DFT results

- trigonal ordered Sn₀.₂₅Ge₀.₃₇₅Si₀.₃₇₅ (P3m1), As_{Si} center (next to 1 Ge and 3 Si), x_As = 8.33%: DFT-LDA (remark: doubtful) net spin moment of the cell 0.289 μB, largest spin moment on one atom 0.044 μB
- monoclinic YInGa₄Al₂N₈ (Cm): GGA-PBE density 5.310 g/cm³, mean distance to the nearest neighbour 1.968 Å, lattice constant a 13.14 Å, lattice constant b 6.640 Å, lattice constant c 4.649 Å, β of the conventional cell 90.12 °
- hexagonal BN (P6̄m2), ultrathin sheet, 2 monolayers: r2SCAN+rVV10 mean distance to the nearest neighbour 1.443 Å, height between the outermost atoms 3.292 Å, mean spacing of the layers 3.290 Å
- YSc4N5 (C2/m), (100) surface, 4.6 Å film: GGA-PBEsol mean distance to the nearest neighbour 2.021 Å, distance between the film's outermost nuclei 3.220 Å, shortest distance between two atoms 1.984 Å
- tetragonal BaNiS₂ (100) surface (P4/nmm), 4.3 Å slab: r²SCAN work function 4.03 eV
- montroydite (HgO) (Pnma), neutral O vacancy, 32-atom cell: r2SCAN+D3(BJ) mean outward shift of the defect site's first shell of neighbours -0.282 Å, largest shift of a host atom 0.402 Å
- WMoSe3Te (P3m1): PBE+D3(BJ) calculated widest gap near the Fermi level 0.641 eV, calculated gap between filled and empty levels 0.641 eV
- ordered Ga₀.₅Al₀.₅Te, ultrathin sheet: r²SCAN (remark: doubtful) ionization potential 5.29 eV
- orthorhombic Ca₂MgPtPd (100) surface (Imm2), 8.7 Å slab: GGA-PBE density of states within about 0.2 eV of the Fermi level 0.489 states/eV per atom
- monoclinic K₂WO₄ (C2/m): PET-OMAD-S (machine-learned potential) volume 18.2 Å³ per atom [expt.: volume = 18.36 Å³/atom (diffraction)]
- YSc3In2N6 (C2/m), (100) surface, 14.6 Å film: GGA-PBEsol mean distance to the nearest neighbour 2.200 Å, distance between the film's outermost nuclei 13.07 Å, shortest distance between two atoms 2.036 Å
- triclinic Ti₂SnGeO₈ (P1̄): GW (G₀W₀@PBE) calculated band gap 3.14 eV
- tetragonal Th₂N₂Se (I4/mmm): HSE calculated widest gap near the Fermi level 2.616 eV, calculated gap between filled and empty levels 2.616 eV
- monoclinic CoPd (100) surface (C2/m), 8.7 Å slab: GGA-PBE density of states within about 0.2 eV of the Fermi level 1.280 states/eV per atom, spin polarisation near the Fermi level -77.36 %, largest spin moment on one atom 2.025 μB
- Mo2V2S5Se3 (P3m1): PBE+D3(BJ) lattice constant a 3.195 Å, lattice constant c 24.22 Å
- rhombohedral ordered AlP₀.₅As₀.₅ (112̄0) surface (R3m), 3.9 Å slab: PBE+D3 (remark: doubtful: it includes the strain energy of another functional's geometry) surface energy 0.81 J/m²